Calculated properties

| Compound | Space group | Case | Theory | Remark | Result |
|---|---|---|---|---|---|
| Ca2YAl3Hf2O12 | I41/acd | - | r²SCAN | - | cell volume per atom 12.1 Å³/atom |
| Zr2Au2C | P-3m1 | - | r²SCAN | - | modulus of rigidity 52 GPa; modulus of elasticity 138 GPa |
| YMg3(AsO4)(SO4)3 | P-4m2 | - | a hybrid's calculation of manganese's light (HSE06 ΔSCF on r²SCAN+U's structure, scaled to measurement) | - | Mn²⁺ photoluminescence (PL) energy 2.58 eV |
| tantalum gallium carbide Ta3GaC2 | P63/mmc | (10-10) surface | r²SCAN | on (10−10), O next to Ta, H to Ga and Ta | ΔE‡_diss(H2O*, r²SCAN) 0.53 eV; DFT-r2SCAN energy of side-by-side H2O dissociation products -1.62 eV; r2SCAN transition-state energy for H2O dissociation -0.27 eV |
| Ba2SrO2(O2) | P4/nmm | - | TASK | - | calculated TASK band gap indirectness (E_dir − E_g) 0.33 eV |
| Bi8Ga14TiRuO36 | P2 | - | the Bethe-Salpeter equation (on r²SCAN's bands) | - | Bethe-Salpeter binding energy E_b of the first singlet exciton 0.887 eV; singlet–triplet energy gap ΔE_ST 123.5 meV |
| Cs2Ta2Te3S3 | P2221 | - | r²SCAN+rVV10 | - | mass density 5.82 g/cm³; signed distance to the hull of all other phases (positive above) 67 meV per atom; energy of cohesion 4.55 eV per atom; N(E_F) 0.14 per eV per atom |
| titanium carbide Ti3C | P-3m1 | (01-13) surface | GGA-PBEsol | - | surface formation energy 2.29 J m-2 |